HSE06 gives AuGd₁₅Ca₈O₃₂ (#166) a calculated band gap of 2.30 eV.
HSE06 predicts that KAg3Zn2Cl8 (P-43m) has a calculated band gap of 3.65 eV.
HSE06 gives TiHgO₃ (#161) a calculated band gap of 2.79 eV.
HSE06 gives RaBa₃SrO₉ (#129) a calculated band gap of 3.70 eV.
HSE06 predicts that RuSnBi₁₂Y₂O₂₄ (#148) has a calculated band gap of 2.10 eV.
G0W0 with spin-orbit coupling gives Ag₂TeCl₆ (#148) a calculated band gap of 3.84 eV.
HSE06 predicts that Ta₂Sr₂O₇ (#227) has a calculated band gap of 3.08 eV. When Ta2Sr2O7 (Cmcm) is measured, the band gap is 4.6 eV.
HSE06 predicts that GeTe₂ (#122) has a calculated band gap of 0.79 eV. As measured, GeTe2 (amorphous) has an optical gap of 0.85 eV (film, as-deposited, 100 nm thick, Tauc plot).
HSE06 predicts that Ga₃InTe₄ (#6) has a calculated band gap of 1.54 eV.
HSE06+D3 gives AlGaSc₂O₆ (#160) a calculated band gap of 5.24 eV.
HSE06 predicts that Mg₂CaTe₃ (#58) has a calculated band gap of 2.71 eV.
HSE06 gives LiGeS₂ (#55) a calculated band gap of 1.86 eV.